Calculated properties

Ta₃W₂Co in No. 65, in the Ta₃W₂Mo lattice
functional: DFT-r2SCAN
DOS within ~0.4 eV of E_F: 0.670 states/eV per atom
spin polarization ratio near the Fermi energy: 22.52 %
largest local spin magnetic moment μ_spin: 1.577 μB

Mn4GaGe3 in R3, +2.4% biaxial strain in the (10-10) plane
functional: DFT-PBEsol
DOS within ~0.2 eV of E_F: 0.723 states/eV per atom
spin polarization ratio near the Fermi energy: 8.84 %
largest local spin magnetic moment μ_spin: 1.924 μB
E_strained − E_unstrained: 9.227 meV per atom
mean in-plane stress σ_∥ (positive = tensile): 5.250 GPa

AlGeTaO₆ in No. 102, uniaxially strained by +3% along [001]
functional: DFT-HSE06
theoretical minimum direct band gap: 3.551 eV
E_strained − E_unstrained: 11.41 meV per atom
stress along the uniaxial loading direction (positive for tension): 12.21 GPa

Co₂Pd₂Pt₃ in No. 44
functional: DFT-HSE06
net magnetization: 0.87 μ_B/atom

monoclinic ZrO2 in P21/c
functional: DFT-HSE06
theoretical electronic band gap: 5.30 eV
lab value: band gap 5.5 eV

C₆H₈N₈O₈ in No. 12, at a pressure of 6 GPa
functional: DD-PBE0
theoretical electronic band gap: 1.98 eV

Co₆ZrSi₄ in No. 187
functional: DFT-HSE06
DOS within ~0.4 eV of E_F: 0.283 states/eV per atom

LaClAt₂ in No. 160
functional: rev-vdW-DF2
formation energy from the elements: -1.82 eV/atom

SnSi₈C in No. 160
functional: vdW-DF3-opt2
average volume per atom: 19.5 Å³/atom

TiMoN2 in P4/mmm
functional: PBEsol+DMFT
highest long-lived on-site d-electron moment in the paramagnetic (PM) phase: 0.244 μB
max. instantaneous d moment: 1.684 μB
effective mass enhancement: 1.217

TiAl3-type VPd₃
functional: DFT-PBEsol
net magnetization: 0.08 μ_B/atom

InGa₃PSb₃ in No. 38, +3% biaxial strain parallel to (100)
functional: DFT-PBEsol
average volume per atom: 28.9 Å³/atom